Calculated properties

Crystal; Space group; measured; Functional; Volume [Å³/atom]
V3Sn; Cmcm, #63; V3Sn (Pm-3n): volume 15.44 Å³/atom (diffraction); r2SCAN meta-GGA; 16
LiCoAsO4; Pnma; -; r2SCAN+U; 11
Mg3B2N4; Ibam; -; r2SCAN meta-GGA; 14
BaBe2GaP3; P42/mmc, #131; -; r2SCAN meta-GGA; 19
Ca4FeO5; C2/m, #12; -; r2SCAN+U; 13
SiS2 (silicon disulfide); Pna21, #33; SiS2 (I-42d): volume 21.34 Å³/atom (diffraction); HSE06+D3; 21
Gd2Pd2In; P4/mbm, #127; -; r2SCAN meta-GGA; 22
Ni6BP2; P-62m, #189; -; r2SCAN meta-GGA; 10
SbSCl7; P-1, #2; -; r2SCAN+D4; 28
MnTi4N5; R-3m, #166; -; r2SCAN meta-GGA; 10
PaNi2B2; C2/c, #15; -; r2SCAN meta-GGA; 12
CuSe2Br6; P-1; -; r2SCAN+rVV10; 29